rVV10 run on ordered Ge0.75Si0.25 in No. 51, +3% equibiaxial strain in (010) (remark: without LO-TO splitting) finished: highest zone-center phonon = 357 cm⁻¹
PET-OMAD-S+D3(BJ) (machine-learned potential) run on β-indium monoselenide (remark: without LO-TO splitting) finished: highest zone-center phonon = 230 cm⁻¹; vs measured: highest zone-centre phonon = 227 cm⁻¹ (micro-Raman at room temperature)